Calculated properties

* monoclinic Cu2HfSe3 (No. 11): r2SCAN+D3(BJ) mean atomic volume 21.2 Å³/atom
* orthorhombic Y8P4TeSe3 (No. 44): GGA-PBEsol mean atomic volume 23.4 Å³/atom
* tetragonal GeS2 (No. 122): MACE-MPA-0 (machine-learned potential) mean atomic volume 25.3 Å³/atom [lab value: volume = 22.88 Å³/atom (diffraction)]
* Mg2CdZn5O8 (Pm): SevenNet-l3i5 (machine-learned potential) mean atomic volume 12.9 Å³/atom
* triclinic HfZrTi2S8 (No. 2): rVV10 mean atomic volume 21.3 Å³/atom
* trigonal LiNi2Cu9 (No. 164): GGA-PBEsol mean atomic volume 11.1 Å³/atom
* TaRh2 (C2/m): HISS mean atomic volume 15.0 Å³/atom
* monoclinic Sc2Zr2Se3S3 (No. 6): r²SCAN mean atomic volume 23.2 Å³/atom
* hexagonal Nb2CSi (No. 194): PET-OMAD-S (machine-learned potential) mean atomic volume 13.7 Å³/atom
* rock-salt PuP: r²SCAN mean atomic volume 23.5 Å³/atom [lab value: volume = 22.71 Å³/atom (diffraction)]
* Rh2Ni2AsP (P4mm): HSEsol mean atomic volume 11.9 Å³/atom
* aragonite (CaCO3): GGA-PBEsol mean atomic volume 11.1 Å³/atom [lab value: volume = 11.35 Å³/atom (diffraction)]
* monoclinic K2Se5 (No. 12): PET-MAD-S 1.6 (machine-learned potential) mean atomic volume 29.4 Å³/atom
* monoclinic Mg2Ge3O8 (No. 12): HSE mean atomic volume 10.3 Å³/atom
* tetragonal La5SiTe4 (No. 87): MACE-MPA-0 (machine-learned potential) mean atomic volume 33.4 Å³/atom
* rhombohedral Rb3K2CuP2 (No. 166): GAM mean atomic volume 32.7 Å³/atom
* rhombohedral YAgAl4Ge2 (No. 166): SevenNet-0 (machine-learned potential) mean atomic volume 20.3 Å³/atom
* orthorhombic Li4TaNbV2S8 (No. 44): MACE-MPA-0 (machine-learned potential) mean atomic volume 15.7 Å³/atom
* hexagonal Nb2Fe3Al (No. 194): r²SCAN mean atomic volume 13.8 Å³/atom
* tetragonal Y2IrSi2 (No. 127): GGA-PBEsol mean atomic volume 18.4 Å³/atom
* hexagonal Ti6SnGePt (No. 174): r²SCAN mean atomic volume 17.3 Å³/atom
* hexagonal Tl3AsO4 (No. 173): GGA-PBEsol mean atomic volume 20.8 Å³/atom
* cubic Mo12Rh3Pb (No. 202): GGA-PBEsol mean atomic volume 15.4 Å³/atom
* orthorhombic YCo2AlC (No. 63): r²SCAN mean atomic volume 13.6 Å³/atom
* Mg4ZrTi3O12 (P-1): rigid-ion Morse (force field) mean atomic volume 10.5 Å³/atom
* Ti3NSe (Cmcm): GGA-PBEsol mean atomic volume 13.1 Å³/atom
* orthorhombic Cs2HgBr (No. 63): GGA-PBEsol mean atomic volume 48.5 Å³/atom
* tetragonal Ti6CuNi (No. 123): PET-OMat-S (machine-learned potential) mean atomic volume 15.5 Å³/atom
* orthorhombic NbV2Ir5 (No. 38): PET-OMat-S (machine-learned potential) mean atomic volume 14.6 Å³/atom
* Au5ZnSb (P4/mmm): r²SCAN mean atomic volume 19.2 Å³/atom
* monoclinic HfZrTi2O8 (No. 3): r²SCAN mean atomic volume 10.5 Å³/atom
* hexagonal Y3Ag3Si2Ge (No. 189): GGA-PBEsol mean atomic volume 19.5 Å³/atom